Computed values

## FeTiO3 [P42/nmc]
r²SCAN+U results
formation enthalpy: -2.51 eV/atom
measured: FeTiO3 (ilmenite, R-3): formation enthalpy -288.5 kcal/mol

## monoclinic C5H4OS2Br2 [C2/c, monoclinic]
r²SCAN+D4 results
net magnetization: 0.00 μ_B/atom

## monoclinic Ni2O4H3 [C2/m, monoclinic]
DFT (r2SCAN) results
theoretical density: 4.33 g/cc
decomposition energy ΔEd (compound minus competing phases): 34 meV per atom
cohesive energy per atom: 4.13 eV/atom

## T-yttrium niobate
hybrid DFT (HSE06) results
calculated band-gap energy: 5.46 eV
measured: YNbO4 (monoclinic fergusonite, C2/c): band gap 4.55 eV (powder, UV-vis diffuse reflectance)

## tetragonal ReLaSi [P4/nmm, tetragonal], spin polarisation off
DFT (PBE) results
cell volume per atom: 21.6 Å3/atom

## monoclinic LiNaTeO4 [P2/c, monoclinic]
r²SCAN+rVV10 results
net magnetization: 0.00 μ_B/atom

## monoclinic Ni3Tl2K2Cl10 [C2/m, monoclinic]
r²SCAN+U results
maximum on-site magnetic moment: 1.67 Bohr magnetons
saturation magnetisation μ_0M_s: 0.00 T
energy change from FM to the most stable non-FM ordering: -33 meV per magnetic atom

## hexagonal Os2LiRbO6 [P63/mcm, hexagonal]
DFT (r2SCAN) results
cell volume per atom: 15.6 Å3/atom

## tetragonal Ga2SrTe4 [I422, tetragonal]
hybrid DFT (HSE06) results
calculated band-gap energy: 0.92 eV
measured: Ga2SrTe4 (I4/mcm): band gap 0.93 eV (powder, 295 K, diffuse reflectance)

## ZrI2 [P21/m]
hybrid DFT (HSE06) results
cell volume per atom: 36.5 Å3/atom
measured: ZrI2 (Pmn21): volume 31.73 Å³/atom (diffraction)

## orthorhombic Pd3Cs2Se4 [Fmmm, orthorhombic]
r²SCAN+rVV10 results
formation enthalpy: -0.86 eV/atom

## monoclinic Cr3AgO8 [C2/m, monoclinic]
r²SCAN+U results
formation enthalpy: -1.65 eV/atom